{"compound": "Al2NP", "space_group": "P3m1", "method": "GGA-PBE", "mean atomic volume [Å^3/atom]": 15.3}
{"compound": "NiAl", "space_group": "C2/m", "method": "vdW-DF-C09", "density of states N(E) averaged over approximately EF ± 0.2 eV [states/eV per atom]": 0.518}
{"compound": "AlCu3(100)", "space_group": "Pmmn", "system": "8.3 Å film", "method": "GGA-PBEsol", "electron work function [eV]": 4.88}
{"compound": "rutile HfO2", "space_group": "P42/mnm", "system": "(110) surface, 3.5 Å film", "method": "MACE-MPA-0 (machine-learned potential)", "specific surface energy [J/m2]": 1.60}
{"compound": "ordered SnAs0.5P0.5", "space_group": "P4/mmm", "method": "SevenNet-0 (machine-learned potential)", "mixing energy relative to SnP and SnAs in the Fm-3m structure [meV/atom]": 25.63}
{"compound": "β-MoSi2", "system": "tantalum substitutional on molybdenum, 1 in 9", "method": "r2SCAN meta-GGA", "remark": "doubtful: it includes the strain energy of another functional's geometry", "energy of substitution [eV]": 0.12}
{"compound": "SnO2(010)", "space_group": "Pbca", "system": "14.5 Å film", "method": "r2SCAN meta-GGA", "remark": "doubtful: it includes the strain energy of another functional's geometry", "specific surface energy [J/m2]": 1.56}
{"compound": "PbBrI", "space_group": "R3m", "system": "free-standing 2D crystal, 1 layer", "method": "HSE06@PBE", "calculated bandgap energy [eV]": 3.49}
{"compound": "CsKSnCl6", "space_group": "F-43m", "system": "(110) surface, 14.9 Å film", "method": "PBE0@PBE", "EA [eV]": 3.90}
{"compound": "InTe", "system": "neutral tellurium vacancy defect in a sheet, 36-atom cell", "method": "GGA-PBEsol", "thickness d from the bottommost to the topmost atom [angstrom]": 5.940, "average outward displacement of the defect's nearest neighbors [angstrom]": -0.406, "displacement d_max of the most displaced host atom [angstrom]": 0.482}
{"compound": "CoRuSi", "space_group": "P-62m", "method": "revPBE", "density of states N(E) averaged over approximately EF ± 0.4 eV [states/eV per atom]": 1.045, "spin polarization near EF [%]": -43.17, "highest spin moment of any atom [Bohr magnetons]": 1.358}
{"compound": "ordered Sb2S1.5Se1.5", "space_group": "Pm", "method": "DFT-LDA", "calculated width of the largest electronic gap close to EF [eV]": 0.875, "calculated electronic gap between occupied and empty levels [eV]": 0.875, "experimental value": "Sb2S1.5Se1.5 (alloy, Pnma): band gap = 1.33 eV (nanostructure, optical absorption)"}